Simulation summary

formula	space group	case	lab value	method	remark	result
full-Heusler Co$_{2}$FeSn	-	-	-	GGA-PBEsol	-	highest spin magnetic moment among all atomic sites 2.920 μB
Ba3VO5	I4/mcm	-	-	DFT-LDA	-	highest spin magnetic moment among all atomic sites 0.553 μB
LiV$_{3}$Zn$_{2}$O$_{8}$	C2/m	-	-	r²SCAN	-	highest spin magnetic moment among all atomic sites 1.660 μB
Cu$_{6}$FeGeS$_{8}$	F-43m	under an applied pressure of 20 GPa	-	DFT-LDA	doubtful	highest spin magnetic moment among all atomic sites 0.000 μB
LiFePO4	Pnma	-1% biaxial strain in the (001) plane	unstrained LiFePO4 (olivine, orthorhombic, Pnma): ordered moment 4.09 μB (for Fe, quoted from earlier work)	r²SCAN	not the ground state	highest spin magnetic moment among all atomic sites 3.659 μB
BaFe$_{2}$HfO$_{6}$	R3	-1.2% isotropic strain within the (0001) plane	-	GGA-PBEsol	-	highest spin magnetic moment among all atomic sites 3.644 μB; strain-induced change in total energy 3.486 meV/atom; direction-averaged in-plane stress σ$_{ip}$ (positive for tension) -3.678 GPa
K$_{3}$MoF$_{6}$ (potassium hexafluoromolybdate(III))	Fm-3m	under an applied pressure of 15 GPa	-	GGA-PBE	-	highest spin magnetic moment among all atomic sites 2.419 μB
IrMnCoSi	F-43m	-	-	GGA-PBEsol	-	highest spin magnetic moment among all atomic sites 3.172 μB; ν (Hill average) 0.345; polycrystalline longitudinal sound velocity 5.699 km/s; transverse elastic wave velocity in the polycrystal 2.769 km/s; elastic-constant Debye temperature T$_{D}$ 403.1 K
FeV3O6F2	Amm2	-	-	r²SCAN	-	highest spin magnetic moment among all atomic sites 4.120 μB
La3NiPbO8	Cmcm	-	-	r²SCAN	-	highest spin magnetic moment among all atomic sites 1.870 μB
Nd$_{2}$O$_{2}$Te (neodymium oxytelluride)	P-3m1	-	-	r2SCAN+D3(BJ)	-	highest spin magnetic moment among all atomic sites 2.688 μB
rutile MoO2	P42/mnm	-	-	HSE	-	highest spin magnetic moment among all atomic sites 1.889 μB
murashkoite (iron monophosphide)	-	-	ordered moment 0.41 μB (MnP type, for Fe, double helix)	r2SCAN+rVV10	-	highest spin magnetic moment among all atomic sites 1.216 μB
Na$_{5}$MnO$_{4}$	Pmn2$_{1}$	magnetic ordering: ferromagnetic	-	TPSS	-	highest spin magnetic moment among all atomic sites 3.037 μB
Sr$_{2}$CrMnO$_{5}$	Ima2	-	-	r²SCAN	-	highest spin magnetic moment among all atomic sites 3.940 μB
ilmenite-type manganese metastannate	-	-	-	GGA-PBEsol	-	highest spin magnetic moment among all atomic sites 4.397 μB
LaYCr2O6	R3	at 7.5 GPa	-	RPBE	-	highest spin magnetic moment among all atomic sites 2.597 μB
K2MnF5	C2/m	-	-	PBE+U	-	highest spin magnetic moment among all atomic sites 3.830 μB
BaMnAsBi	I4/mmm	-	-	HSEsol	-	highest spin magnetic moment among all atomic sites 4.232 μB
CoZnTe$_{2}$	P-4m2	+3% isotropic strain within the (001) plane	-	PBEsol+U	-	highest spin magnetic moment among all atomic sites 2.312 μB
Li$_{4}$Fe$_{3}$NiO$_{8}$	R-3m	-	-	r²SCAN	-	highest spin magnetic moment among all atomic sites 4.040 μB
Mg$_{2}$CoB$_{2}$O$_{6}$	Pnnm	-	-	PBE+U	-	highest spin magnetic moment among all atomic sites 2.710 μB
melilite-type Ba$_{2}$FeGe$_{2}$O$_{7}$	-	-	-	PBE+U	-	highest spin magnetic moment among all atomic sites 3.720 μB
perovskite-type ErRh3C	-	-	-	r²SCAN	-	highest spin magnetic moment among all atomic sites 2.949 μB
cubic double perovskite strontium nickel tungstate	-	-	Sr2NiWO6 (tetragonal B-site ordered double perovskite, I4/m): ordered moment 1.9 μB (for Ni, 1.5 K, neutron powder diffraction)	LDA+U	-	highest spin magnetic moment among all atomic sites 1.665 μB
PrBiSe2Cl2	P4mm	-	-	TPSS	-	highest spin magnetic moment among all atomic sites 1.908 μB
Sr$_{4}$Ni$_{6}$WO$_{16}$	Fmm2	-	-	PBE+U	-	highest spin magnetic moment among all atomic sites 2.040 μB
Sr$_{3}$Co$_{2}$MoO$_{9}$	P6$_{3}$/mmc	-	-	r²SCAN	-	highest spin magnetic moment among all atomic sites 0.000 μB
HgMnSeTe	P3m1	-	-	GGA-PBEsol	-	highest spin magnetic moment among all atomic sites 4.178 μB
CoAgCu$_{6}$	P4/mmm	-	-	GGA-PBE	-	highest spin magnetic moment among all atomic sites 1.391 μB
Ce$_{2}$YScO$_{6}$	P3m1	+4.5% [0001]/[1-100] shear strain	-	GGA-PBEsol	-	highest spin magnetic moment among all atomic sites 0.886 μB; strain-induced change in total energy 6.269 meV/atom; shear stress component 3.364 GPa
V$_{12}$AsP$_{6}$	P-6	-	-	GGA-PBE	-	highest spin magnetic moment among all atomic sites 0.000 μB